Computed values

1. BaSrHf2O6 (space group P4/mmm), uniaxial strain ∥ [110]: +1.2%: DFT (PBEsol) mean transverse strain -0.345 %
2. ZrNi4P2 (space group P42/mnm): DFT (PBE) energy of formation -0.82 eV per atom
3. MgCdZn2O4 (space group Amm2), +1.6% uniaxial deformation along [010], cell otherwise fixed: DFT (r2SCAN) hole mass (harmonic mean over directions) 0.666 m_e
4. SnSi2Ge3 (space group P3m1): DFT (PBEsol) energy of formation 0.08 eV per atom
5. Ga4AlNAs4 (space group I-4m2): GFN1-xTB (tight binding) (remark: without LO-TO splitting) top optical phonon 370 cm⁻¹
6. Sc4InAlN6 (space group C2/m), uniaxial strain ∥ [001]: +2%: DFT (PBE) calculated smallest direct gap 1.113 eV
7. ordered PtSi0.25Ge0.75 (space group Pm), biaxially strained by +0.5% in the (100) plane: DFT (PBEsol) calculated band gap 0.00 eV
8. Li6PBi (space group P-6m2), biaxially strained by +1.5% in the (0001) plane: PBE0 calculated band gap 1.43 eV
9. ordered Hf0.5Zr0.5O2 (space group Pc), +1.6% biaxial strain in (001), no Poisson relaxation: SCAN hole mass (harmonic mean over directions) 1.736 m_e
10. W3MoS5Se3 (space group Pm), at 8 GPa: GW (G0W0@PBE) calculated band gap 0.88 eV
11. Na3As-type trisodium antimonide: GW (G0W0@PBEsol) calculated band gap 0.99 eV [experiment: band gap 1.1 eV (hexagonal, n-type photocathode)]
12. CuAgCr2Ti2S8 (space group Imm2), uniaxial strain ∥ [100]: +3%: DFT (PBEsol) largest spin moment on one atom 2.704 μB, energy relative to the unstrained cell 4.573 meV/atom, uniaxial stress, positive in tension 2.846 GPa
13. NiCu2Al5 (space group Pmm2): EAM (force field) (remark: doubtful: it relaxed to a cell whose proportions differ from the given one's by over 8%) bulk modulus 95 GPa
14. cadmium indium selenide (space group Ama2): DFT (PBE) calculated band gap 0.53 eV [experiment: CdIn2Se4 (phase not stated): band gap 1.55 eV (298 K)]
15. Pb2ZrHfO6 (space group Fm-3m): DFT (PBE) mean electron mass 0.26 electron masses
16. CoCuIn (space group P3m1), biaxially strained by +1% in the (0001) plane: DFT-LDA lattice constant a 4.235 Å, lattice constant c 5.171 Å, density 9.810 g/cm³, mean distance to the nearest neighbour 2.526 Å, shortest distance from Co to its first shell of neighbours 2.539 Å, longest distance from Co to its first shell of neighbours 3.014 Å
17. ordered Hf0.75Ti0.25N (space group I4/mmm), biaxially strained by +2.4% in the (001) plane: DFT (PBE) volume 11.7 Å³ per atom
18. NiAs-type PtSn (space group P63/mmc): CHGNet 0.3.0 (machine-learned potential) (remark: doubtful: it relaxed to a cell whose proportions differ from the given one's by over 8%; without LO-TO splitting) top optical phonon 112 cm⁻¹
19. CdCuW2O8 (space group P2): DFT (PBE) volume 12.3 Å³ per atom
20. calcia, at p = 3 GPa: PBE+D3 (remark: doubtful) volume 13.5 Å³ per atom [experiment: CaO (Fm-3m) at ambient pressure: volume 13.94 Å³/atom (298 K, diffraction)]
21. rhombohedral elemental antimony, biaxially strained by +1% in the (0001) plane: PBE+D3(BJ) energy relative to the unstrained cell 2.058 meV/atom, mean in-plane stress, positive in tension 1.021 GPa
22. Ba2AuSbSe4 (space group Pmmm): PET-OMAD-S (machine-learned potential) volume 30.2 Å³ per atom
23. FeNiCdPb (space group P4mm): PET-OMat-S (machine-learned potential) shear modulus (Hill average) 10.97 GPa, Young's modulus (Hill average) 31.36 GPa, elastic constant C11 89.43 GPa, elastic constant C12 74.70 GPa, elastic constant C13 66.82 GPa, elastic constant C33 80.32 GPa
24. orthorhombic chromium monoboride, uniaxial strain ∥ [010]: -2%: DFT (PBEsol) density of states within about 0.2 eV of the Fermi level 0.667 states/eV per atom, mean Fermi velocity 3.412 10⁵ m/s, energy relative to the unstrained cell 5.948 meV/atom, uniaxial stress, positive in tension -11.87 GPa
25. MnP-type platinum monosilicide, -4.5% biaxial strain in (001), no Poisson relaxation: DFT (PBEsol) calculated band gap 0.00 eV [experiment: unstrained PtSi (B31, Pnma): band gap 0 eV (a metal, no gap)]
26. ZnAl2SiO6 (space group P-3m1), at p = 1.5 GPa: PBE+D3(BJ) change in volume -2.153 %
27. polar orthorhombic zirconium oxide, biaxially strained by +1% in the (100) plane: DFT (PBE) hole mass (harmonic mean over directions) 1.866 m_e, energy relative to the unstrained cell 2.785 meV/atom, mean in-plane stress, positive in tension 4.127 GPa
28. TiNbCo4 (space group F-43m): DFT (PBEsol) volume 11.9 Å³ per atom
29. Ga4SbAs3 (space group P-43m): GFN1-xTB (tight binding) shear modulus (Hill average) 25.20 GPa, Young's modulus (Hill average) 65.89 GPa, elastic constant C11 81.34 GPa, elastic constant C12 44.73 GPa, elastic constant C44 31.22 GPa, Poisson's ratio (Hill average) 0.307
30. tetragonal tin(II) fluoride: HSE06@PBE calculated band gap 4.06 eV
31. Fe (space group Fm-3m): AM05 volume 9.8 Å³ per atom [experiment: volume 11.58 Å³/atom (diffraction)]
32. GaAlO3 (space group Cm), at p = 1.5 GPa: DFT (PBEsol) mean electron mass 0.32 electron masses